Computed values

Compound & Symmetry & System & Theory & Remark & Computed bandgap energy [eV] & measured \\
\hline
In$_3$PAs$_2$ & P3m1, trigonal & P3m1 site ordering, fraction of unlike pairs = 17% & HSEsol & - & 0.61 & In3PAs2 (alloy, F-43m): band gap = 0.7 eV (0 K, transmission edge and photoluminescence) \\
Sn2GeS3 & P-3m1 & - & AM05 & doubtful: so small a gap may close between the k-points & 0.02 & - \\
rutile titanium dioxide & P4$_2$/mnm, tetragonal & - & HSEsol & - & 3.28 & band gap = 3.0 eV (rutile, direct) \\
GeSi$_2$ & P$\bar{3}$m1, trigonal & - & DFT-LDA & - & 0.28 & - \\
trigonal tellurium & P3$_1$21, trigonal & +1.5% biaxial strain in (10$\bar{1}$0), no Poisson relaxation & GW (G0W0 from PBE) & - & 0.41 & unstrained Te (P3221): band gap = 0.33 eV \\
In₂GaAlN₄ & Cm & - & DFT-LDA & - & 0.66 & - \\
cubic strontium fluoride & - & -2.25% biaxial strain in (001), no Poisson relaxation & PBE0 & - & 10.04 & - \\
BiSr$_3$NaO$_6$ & R$\bar{3}$c, rhombohedral & +1.2% uniaxial deformation along [1$\bar{1}$00] & PBE0@PBE & - & 3.97 & - \\
SnZrHfS$_6$ & P3m1, trigonal & +2% biaxial strain in (0001), no Poisson relaxation & HSE06@PBE & - & 1.82 & - \\
Cu5NiSn2 & Amm2 & -3% biaxial strain in the (010) plane & r2SCAN meta-GGA & - & 0.00 & - \\
Pb₄SSeTe₂ & - & sheet & DFT-LDA & - & 0.42 & - \\
MoNb$_2$TiN$_4$ & P3m1, trigonal & +0.5% equibiaxial strain in (11$\bar{2}$0) & revPBE & - & 0.00 & - \\
ZrPbMg$_2$O$_6$ & Fm$\bar{3}$m, cubic & - & GGA-PBE & - & 0.74 & - \\
InSc$_6$N$_7$ & R$\bar{3}$m, rhombohedral & +2.25% uniaxial deformation along [11$\bar{2}$0] & DFT-LDA & - & 0.17 & - \\
HfZrS3Se & P3m1 & +3.6% biaxial strain in the (0001) plane & GLLB-SC & - & 1.70 & - \\
Ru$_2$GeSi & P2$_1$, monoclinic & - & GGA-PBE & - & 0.15 & RuSi0.5Ge0.5 (alloy, P213): band gap = 0.2 eV (electrical transport) \\